Q: What does rev-vdW-DF2 give for LaTaO₄ (lanthanum tantalate) [Pbca] (+2.4% isotropic strain within the (001) plane)?
A: The mean electron mass is 0.73 electron masses.

Q: What does PET-OMat-S (machine-learned potential) give for Cr₂As [Fm3̄m] (remark: not the ground state)?
A: The shear modulus (Hill average) is 50.08 GPa, the Young's modulus (Hill average) is 131.7 GPa, the highest zone-centre vibration of the computed cell is 297.9 cm⁻¹, the Poisson's ratio (Hill average) is 0.315, the longitudinal speed of sound in a polycrystal is 5.418 km/s and the transverse speed of sound in a polycrystal is 2.818 km/s.

Q: What does DFT (PBEsol) give for AuAg₉ [P4/m]?
A: The energy of formation is -0.02 eV per atom.

Task: estimate the SevenNet-0 (machine-learned potential) result for TiMoCo6 [P4/mmm] (P4/mmm order with 33% unlike pairs).
Answer: energy relative to the Fm-3m order 40.50 meV/atom

Task: estimate the PET-OMat-S (machine-learned potential) result for NiPd3 [P4/nmm].
Answer: bulk modulus 167 GPa

Task: estimate the DFT (r2SCAN) result for Cs2IrCl4IBr [I4mm].
Answer: lattice constant a 7.801 Å, lattice constant c 9.607 Å, density 4.582 g/cm³ and mean distance to the nearest neighbour 2.694 Å

Q: What does HSE06+D3(BJ) give for C₄H₁₁NO₂Te [Pmn2₁] (at 1.5 GPa)?
A: The calculated smallest direct gap is 3.898 eV.

Q: What does DFT (r2SCAN) give for Mg₃P₂O₈ [Cmce]?
A: The lattice constant a is 5.884 Å, the lattice constant b is 10.90 Å, the lattice constant c is 7.913 Å, the density is 3.438 g/cm³, the mean distance to the nearest neighbour is 1.650 Å and the shortest distance from P to its first shell of neighbours is 1.534 Å.
In the lab, Mg3P2O8 (farringtonite, P21/c) shows a density of 2.76 g/cm³ (calculated from X-ray cell).

Task: estimate the rev-vdW-DF2 result for InHSe [P-1].
Answer: lattice constant a 4.050 Å, lattice constant b 4.050 Å, lattice constant c 10.69 Å, density 4.261 g/cm³ and mean distance to the nearest neighbour 2.032 Å

Task: estimate the DFT (PBEsol) result for O3-sodium cobalt oxide (-0.5% strain applied along the [11̄00] axis).
Answer: energy relative to the unstrained cell 0.225 meV/atom and uniaxial stress, positive in tension -1.401 GPa

Q: What does DFT (r2SCAN) give for Ag5Pd5Sn2 [Pmm2] (Pmm2 order with 17% unlike pairs)?
A: The energy of formation is -0.19 eV per atom.

Q: What does r2SCAN+D3(BJ) give for TaSe₂ (tantalum diselenide) [Fmm2]?
A: The lattice constant a is 3.457 Å, the lattice constant b is 13.03 Å, the lattice constant c is 5.955 Å, the density is 8.389 g/cm³, the mean distance to the nearest neighbour is 2.589 Å and the shortest distance from Se to its first shell of neighbours is 2.589 Å.
In experiments on TaSe2 (α), the density is 8.6 g/cm³.

Task: estimate the DFT (PBEsol) result for Cr2N [I41/amd].
Answer: volume 9.3 Å³ per atom
Experiment gives Cr2N (P-31m) a volume of 9.97 Å³/atom (diffraction).

Q: What does PET-OMat-S (machine-learned potential) give for Sn₃Pd [Cmce]?
A: The volume is 23.7 Å³ per atom.
Experimentally, it has a volume of 22.45 Å³/atom (diffraction).

Q: What does MACE-MPA-0 (machine-learned potential) give for ε-Fe2N-type tungsten semicarbide (-2% isotropic strain within the (112̄0) plane)?
A: The volume is 12.5 Å³ per atom.

Q: What does DFT (r2SCAN) give for Ge2Bi2Te5 [Cm]?
A: The energy of formation is -0.10 eV per atom.
As measured, Ge2Bi2Te5 (P-3m1) has a formation enthalpy of -210 kJ/mol (powder, 298 K, EMF of concentration cells).